- Co2TaTiSi2 [Pmn21, orthorhombic]: DFT-PBEsol lattice constant a 3.640 Å, lattice constant b 6.112 Å, lattice constant c 6.897 Å, density 8.720 g/cm³, mean distance to the nearest neighbour 2.369 Å, shortest distance from Ti to its first shell of neighbours 2.582 Å
- Ag8Eu3B6 [Fmmm, orthorhombic]: PBE+U lattice constant a 5.782 Å, lattice constant b 9.866 Å, lattice constant c 19.50 Å
- zinc sulfate [Pnma, orthorhombic], +1.6% uniaxial strain along [010]: DFT-PBEsol lattice constant a 8.586 Å, lattice constant b 6.784 Å, lattice constant c 4.758 Å, density 3.869 g/cm³, mean distance to the nearest neighbour 1.566 Å, shortest distance from S to its first shell of neighbours 1.476 Å [expt.: ZnSO4 (Pnma): a = 8.58, b = 6.73, c = 4.77 Å (diffraction, on the paper's own axes); unstrained ZnSO4 (zinkosite, Pnma): density = 3.883 g/cm³ (298 K)]
- NiCoFe2B4 [Pm, monoclinic], -0.5% biaxial strain in the (100) plane: DFT-PBEsol lattice constant a 3.958 Å, lattice constant b 2.971 Å, lattice constant c 5.181 Å, density 7.431 g/cm³, mean distance to the nearest neighbour 1.948 Å, shortest distance from Co to its first shell of neighbours 2.079 Å
- SnSSe, sheet: DFT-PBE lattice constant a 3.782 Å, mean distance to the nearest neighbour 2.656 Å, height between the outermost atoms 3.076 Å
- palladium(II) selenide [P42/m, tetragonal]: DFT-PBEsol lattice constant a 6.719 Å, lattice constant c 6.918 Å, density 7.884 g/cm³, mean distance to the nearest neighbour 2.434 Å, shortest distance from Pd to its first shell of neighbours 2.430 Å, longest distance from Pd to its first shell of neighbours 2.456 Å [expt.: a = 6.73, c = 6.91 Å (B34), density = 7.8 g/cm³]
- Ni3Pd [P4/mmm, tetragonal], -1.2% uniaxial strain along [110]: DFT-PBE lattice constant a 2.606 Å, lattice constant c 14.22 Å, density 9.712 g/cm³, mean distance to the nearest neighbour 2.516 Å, shortest distance from Ni to its first shell of neighbours 2.459 Å, longest distance from Ni to its first shell of neighbours 2.663 Å
- Ti3ZrSi4 [Pm, monoclinic], -1.2% uniaxial strain along [100]: DFT-PBEsol lattice constant a 4.995 Å, lattice constant b 3.667 Å, lattice constant c 6.618 Å, density 4.756 g/cm³, mean distance to the nearest neighbour 2.492 Å, shortest distance from Ti to its first shell of neighbours 2.545 Å
- Rh3Ir3HfAs4 [Amm2, orthorhombic], +2% biaxial strain in the (100) plane: DFT-PBE lattice constant a 3.637 Å, lattice constant b 7.460 Å, lattice constant c 13.07 Å, density 12.77 g/cm³, mean distance to the nearest neighbour 2.499 Å, shortest distance from Ir to its first shell of neighbours 2.403 Å
- SnSi3O8 [C2, monoclinic], +3% biaxial strain in the (001) plane: DFT-PBEsol lattice constant a 7.434 Å, lattice constant b 7.394 Å, lattice constant c 7.242 Å, density 2.761 g/cm³, mean distance to the nearest neighbour 1.650 Å, shortest distance from O to its first shell of neighbours 1.616 Å
- CrB-type calcium monosilicide, -1% uniaxial strain along [010]: DFT-PBE lattice constant a 4.556 Å, lattice constant b 10.66 Å, lattice constant c 3.909 Å, density 2.385 g/cm³, mean distance to the nearest neighbour 2.772 Å, shortest distance from Ca to its first shell of neighbours 3.092 Å [expt.: CaSi (Cmcm): a = 4.59, b = 10.795, c = 3.91 Å (diffraction, on the paper's own axes); unstrained CaSi (Cmcm): density = 2.39 g/cm³]
- MgCdZnO3 [Cmc21]: DFT-PBEsol lattice constant a 3.366 Å, lattice constant b 17.94 Å, lattice constant c 5.200 Å, density 5.290 g/cm³, mean distance to the nearest neighbour 2.008 Å